First-principles data

Within PBE+D3, a sheet of hexagonal GaTe (P63/mmc) (1 layer) is found to have a calculated smallest direct gap of 1.936 eV. In the lab, GaTe (P63/mmc) shows a smallest direct gap of 1.45 eV (film, optical transmission).

Within PW91, the (100) surface of TiTaSi4 (Pmma) (3.6 Å film) is found to have a work function of 4.27 eV.

Within DFT (PBE), the (100) surface of LiAg2Br3 (Cmmm) (8.4 Å film) (remark: doubtful: it includes the strain energy of another functional's geometry) is found to have a surface energy of 0.06 J/m2.

Within DFT (PBEsol), ordered Ta₀.₆Nb₀.₄C (I4/mmm) (remark: doubtful) is found to have a density of states within about 0.4 eV of the Fermi level of 0.337 states/eV per atom.

the GeSiCSn (112̄0) surface (P3m1) (5.6-Å-thick slab) was studied in DFT (PBEsol), where its mean distance to the nearest neighbour equals 2.046 Å, its distance between the film's outermost nuclei equals 4.672 Å and its shortest distance between two atoms equals 1.771 Å.

A neutral N monovacancy (site 1 of 2) in BN (P6̄m2) (36-atom host supercell) was studied in rev-vdW-DF2, where its net spin moment of the cell equals 0.998 μB and its largest spin moment on one atom equals 0.093 μB.

An In-on-Sn substitution in a sheet of TiSn₂Se₆ (substitution level 1/6) was studied in r2SCAN meta-GGA, where its calculated widest gap near the Fermi level equals 0.300 eV and its calculated gap between filled and empty levels equals 0.000 eV.

A neutral F monovacancy in fluorite CaF₂ (24-atom host supercell) was studied in DFT-LDA, where its mean outward shift of the defect site's first shell of neighbours equals 0.017 Å and its largest shift of a host atom equals 0.017 Å.